Computed values

DFT (r2SCAN) run on Rh5NiIn6 (P2/m), (001) surface, 13.7 Å film finished: surface energy σ = 1.1 J/m2
MACE-MPA-0 (machine-learned potential) run on La3YNi14 (R3m) finished: transverse wave speed cT in a polycrystalline solid = 2.437 km/s, Debye temperature derived from elastic moduli = 330.4 K
MACE-MPA-0 (machine-learned potential) run on Ta5Rh4Pt (P4/mmm), (101) surface, 5.6 Å film finished: surface energy σ = 2.4 J/m2
MS-PBEl run on IrRh5Pt2Al8 (Fmmm) (remark: doubtful: it includes the strain energy of another functional's geometry) finished: excess enthalpy over a mechanical mixture of Pmmm Rh₃PtAl₄ and Pmmm Ir₃PtAl₄ = -3.242 meV per atom
PET-OMat-S (machine-learned potential) run on Al₅B₂N₇ (R3m, #160) finished: arithmetic mean of the Voigt and Reuss shear moduli = 101.7 GPa, polycrystalline Young's modulus (Hill) = 263.7 GPa, elastic modulus C11 = 331.1 GPa, elastic modulus C12 = 197.7 GPa, elastic modulus C13 = 84.39 GPa, elastic modulus C33 = 553.2 GPa
DFT (r2SCAN) run on Sr2CuSi2O7 (P-421m), Bi substituting for Cu, 1 in 4 finished: total magnetic moment per cell = 2 Bohr magnetons, max. atomic spin moment ms = 0.660 Bohr magnetons
HISS+SOC run on CsHgNaTe₂(100) slab (I-4m2, #119), 4.8 Å film finished: theoretical lowest direct band-gap energy E_dir = 1.961 eV
MACE-MPA-0 (machine-learned potential) run on Ag₄CdGe₂S₇ (Cc, #9) finished: E_f = -0.3 eV/atom
EV93 run on C₄Mo₂SiTi (P3m1, #156), neutral C vacancy (next to 1 Mo and 3 Ti), 32-atom cell (remark: doubtful: the cell, or its vacuum, may be too small for this result) finished: density of states N(E) averaged over approximately EF ± 0.4 eV = 0.289 states/eV per atom
r²SCAN+rVV10 run on RuTa₃ (Fm-3m, #225), Ag replacing Ru, 1 in 8 finished: density of states N(E) averaged over approximately EF ± 0.4 eV = 0.629 states/eV per atom
hybrid DFT (HSE06) run on Al₄Co₂TaTi (P4mm, #99) finished: bulk modulus B = 143 GPa
DFT (PBEsol) run on Au₂S₃SeSnSr (P1, #1) finished: hole effective mass (harmonic mean over directions) = 0.528 mₑ
DFT (PBEsol) run on CaCu2Al2 (P4/nmm), (100) surface, 8.3 Å film (remark: doubtful) finished: density of states N(E) averaged over approximately EF ± 0.2 eV = 0.544 states/eV per atom
TM run on Co₃Ti₄W (P4/mmm, #123) finished: density of states N(E) averaged over approximately EF ± 0.4 eV = 1.017 states/eV per atom
DFT (r2SCAN) run on Hf2VS4Te2, N substituting for S (next to 1 Hf and 2 V) in a sheet, 1 in 12 (remark: doubtful) finished: electron work function = 5.7 eV
r²SCAN+D3(BJ) run on scheelite scandium orthovanadate, Sb replacing Sc, 1 in 4 finished: theoretical largest energy gap near the Fermi level = 1.463 eV, theoretical HOMO-LUMO gap = 1.463 eV [observed: undoped ScVO4 (I41/amd): optical gap 3.49 eV (77 K, lowest band of the luminescence excitation spectrum)]